DFT results

| formula | symmetry | case | functional | remark | ionisation energy [eV] | expt. |
|---|---|---|---|---|---|---|
| AlOCl | #59 | sheet, 2 layers | HSE06@PBE | - | 8.9 | - |
| B2NP | R3m | (11-20) surface, 7.2 Å film | HSE06 | - | 5.5 | - |
| InScN2 (110) | #123 | 6.9 Å film | HSE06 | - | 4.2 | - |
| SnCd2O4 (010) | #55 | 5.0 Å film | PBEsol | - | 5.7 | - |
| GaTiCl6 | #146 | sheet, 2 layers | HSE06 | - | 7.0 | - |
| MoWSe4 | #59 | sheet, 1 layer | BLYP | - | 5.0 | - |
| cubic diamond (C) | - | (110) slab, 7.5 Å film, hydrogen-capped | PBEsol | - | 3.2 | - |
| 2H-WTe2 | - | sheet, 3 layers | r²SCAN | - | 4.7 | - |
| wurtzite HgTe | P63mc | (11-20) surface, 6.9 Å film | HSE06 | - | 5.6 | HgTe (F-43m): ionisation energy = 5.5 eV (photoelectric threshold) |
| tetragonal β-Bi2O3 (001) | - | 8.3 Å film | r2SCAN+rVV10 | - | 6.5 | - |
| Sc3C2F (11-20) | #164 | 9.9 Å film | vdW-DF2 | - | 3.0 | - |
| AlN | Fm-3m | (110) surface, 10.0 Å film | BLYP | - | 4.3 | AlN (P63mc): ionisation energy = 9.5 eV (air-exposed epitaxial film, unchanged after sputter and anneal, synchrotron ARUPS) |
| GaTeCl | #58 | sheet, 2 layers | PBE0@PBE | - | 7.3 | - |
| cristobalite SiO2 (100) | #92 | 5.0 Å film | HSE06 | - | 9.9 | SiO2 (amorphous): ionisation energy = 9.4 eV |
| m-HfO2 (001) | - | 5.2 Å film | PBEsol | doubtful: the cells may differ in a second way, such as a distortion that only some of them made, so their differences needn't come from the stated change | 7.2 | - |
| GaNaTe2 (101) | #140 | 10.4 Å film | HSE06@PBE | - | 5.3 | - |
| Cs2TeI6 | Fm-3m | (111) surface, 20.1 Å film | PBE | - | 5.7 | - |
| AlSc2N3 (10-10) | #164 | 5.4 Å film | PBE | - | 5.0 | - |
| GaS | - | As-for-S substitution (As(S)) in a sheet, 1 in 18 | PBEsol | - | 5.8 | - |
| AlIn2Cu3O6 (100) | #12 | 21.1 Å film | revPBE+D3(BJ) | - | 5.6 | - |
| Hg2STe (11-20) | #160 | 6.6 Å film | r²SCAN | - | 5.4 | - |
| Cs2O (11-20) | #166 | 10.7 Å film | LDA | - | 2.4 | - |
| CdPb3Te4 (11-20) | #166 | 11.2 Å film | PBE | - | 4.3 | - |
| KI | Pm-3m | (110) surface, 15.4 Å film | PBE0@PBE | - | 6.1 | KI (Fm-3m): ionisation energy = 7.3 eV (photoemission threshold) |
| BiS2 (001) | #12 | 22.0 Å film | PW91 | - | 5.1 | - |
| cubic ZrOS (001) | - | 8.6 Å film | HSE06@PBE | - | 5.7 | - |
| δ-GaSe | #186 | sheet, 3 layers | PBE0@PBE | - | 6.0 | GaSe (P-6m2): ionisation energy = 5.4 eV (ultraviolet photoemission in ultrahigh vacuum) |
| Cd3F2Br4 (100) | #139 | 7.9 Å film | PBEsol | - | 7.1 | - |
| WTiO5 (100) | #31 | 7.6 Å film | PBEsol | - | 7.0 | - |
| PbSe | Cmcm | sheet, 2 layers | PBEsol | - | 4.5 | - |
| GaInSe2 | #31 | sheet, 2 layers | HSE06@PBE | - | 5.9 | - |
| TiHfO4 (100) | #119 | 9.7 Å film | LDA | - | 6.6 | - |